Calculated properties

Compound  Space group  System  Theory  Remark  Result  measured
MnSiO3  P21/c  -  r²SCAN+U  -  volume 11.5 Å³/atom  volume 11.39 Å³/atom (diffraction)
MnFeGa  P4/nmm  -  r2SCAN  -  net moment 1.97 μB/atom  -
thallium indium sulfide-III  P6_3/mmc  -  r²SCAN+rVV10  -  net moment 0.00 μB/atom  -
MgPt5Si  P4/mmm  -  r2SCAN  -  calculated band gap 0.00 eV  -
GaAlTe2  P-6m2  -  r²SCAN+rVV10  -  shear modulus 16 GPa; Young's modulus 40 GPa  -
zinc-blende GaSb  F-43m  gap: own, wavelength: 365, period: 100, width: 30, height: 150  r²SCAN+rVV10, with independent particles  -  film's refractive index n at 365 nm 4.13; film's extinction coefficient k at 365 nm 2.18  -
cobalt thiogallate  I-4  -  r²SCAN+rVV10  -  density 3.82 g/cm³; energy above competing phases -17 meV/atom; cohesive energy 4.08 eV/atom  -
Sr10MnRu4O20  I4/m  -  r2SCAN  the magnetic order is undecided  largest atomic moment 3.13 μB; magnetisation 0.32 T; lead of parallel spins over the best other order 2 meV per magnetic atom  -
Mg2CdTe3  Cc  -  HSE06  -  energy of formation -0.89 eV/atom  -
MnPt5P  P4/mmm  -  r2SCAN  -  largest atomic moment 4.20 μB; magnetisation 0.52 T; size of the spin polarisation at Fermi level 19 %; lead of parallel spins over the best other order 8 meV per magnetic atom  ordered moment 3.051 μB (for Mn, 9 K, powder neutron diffraction), saturation moment per atom 0.6414 μB (layered tetragonal, single crystal, in a saturating field, 2 K, magnetisation)
Ho3Ni6In2  Im-3m  -  r2SCAN  -  bulk modulus 100 GPa  -
Hf2Zn3  Cmcm  (001) surface  r2SCAN  -  work function 4.35 eV  -
LiSnF3  R3m  -  r²SCAN+rVV10  -  bulk modulus 33 GPa  -
LaScSi (001)  I4/mmm  -  r2SCAN  -  work function 2.28 eV  -
ordered GaAs0.25P0.75  P-43m  -  HSE06  -  calculated least direct gap 1.95 eV; density 4.42 g/cm³; energy above competing phases 8 meV/atom  -
tin ditelluride  R-3m  -  r²SCAN, with independent particles  -  film's extinction coefficient k at 365 nm 2.76; film's refractive index n at 365 nm 3.29  -
NaCl-type gallium monotelluride  -  -  r2SCAN  -  energy of formation -0.22 eV/atom  GaTe (C2/m): formation enthalpy -78.8 kJ/mol (298 K, calorimetry)
PbBi2S4  Pnma  (100) surface  r²SCAN+rVV10  -  ionization energy 5.34 eV  -
beta-zinc molybdenum oxide  -  -  r²SCAN+rVV10  -  volume 10.8 Å³/atom  ZnMoO4 (P-1): volume 14.27 Å³/atom (diffraction)
K2TlGdI6  R3  -  r²SCAN+rVV10  -  volume 45.7 Å³/atom  -
TiIrBe2  Fm-3m  -  r2SCAN  -  net moment 0.00 μB/atom  -
ZrMoAl  Imma  -  r2SCAN  -  density 6.63 g/cm³; energy above competing phases 28 meV/atom; cohesive energy 5.33 eV/atom; states at Fermi level 0.83 per eV per atom  -
ordered HgTe0.75S0.25  P-4m2  -  HSE06  -  calculated band gap 0.00 eV  -
pentaniobium trisilicide (111)  I4/mcm  -  r2SCAN  -  work function 4.19 eV  -
ZnTiF6  R-3  -  r²SCAN+U+rVV10  -  density 3.87 g/cm³; energy above competing phases -46 meV/atom  -
Zr4CoN2  Cmcm  -  r2SCAN  -  bulk modulus 178 GPa  -
Sn3Sb4  R-3m  -  r²SCAN+rVV10  -  volume 29.1 Å³/atom  -
NiAuGa4  P4/mmm  -  r2SCAN  -  bulk modulus 108 GPa  -
HoPd5As  P4/mmm  -  r2SCAN  4f moments left out  net moment 0.00 μB/atom  -
Ga11Se16  P-4m2  -  r²SCAN, for the best-conducting or the mean polarisation  -  energy of the lowest plasmon for the best-conducting or the mean polarisation 0.80 eV  -
ScZrN2  R-3m  -  r2SCAN  -  density 5.82 g/cm³; energy above competing phases 11 meV/atom; cohesive energy 6.91 eV/atom; states at Fermi level 0.24 per eV per atom  -
ordered Mg0.25Zn0.75S (100)  P-43m  -  r2SCAN  -  surface energy 0.75 J/m2  -